Ge1 I6 Sc1 Tl1 (space group P312) was studied in CAM-B3LYP, where its theoretical E_gap equals 5.60 eV.
Within HISS, ordered Zr0.25Ti0.75N (space group Pmmm) is found to have a theoretical E_gap of 0.00 eV.
Within HSE06, Cs2 H4 Mg1 (space group I4/mmm) is found to have a theoretical E_gap of 3.96 eV.
Cl5 Co1 F1 Sn1 (space group P1) (pressure: 0.5 GPa) was studied in HSE06, where its theoretical E_gap equals 3.46 eV.
Measurements on unstrained LiTaO3 (near-stoichiometric ferroelectric LiTaO3, R3c) find an optical gap of 4.7 eV (UV-visible-NIR absorption). ferroelectric LiTaO3 (ε_[0001] = -1.5%, uniaxial) was studied in mBJ, where its theoretical E_gap equals 5.18 eV.
Within HSE06, In3AsS3 (space group Cm) (+3% uniaxial strain along [001]) is found to have a theoretical E_gap of 0.96 eV.
ordered W0.5Mo0.5Si (space group Imm2) (in the WTiSi2 lattice) was studied in vdW-DF-cx, where its theoretical E_gap equals 0.00 eV.
Within sX-LDA, PbBi2S4 (space group R-3m) is found to have a theoretical E_gap of 1.02 eV.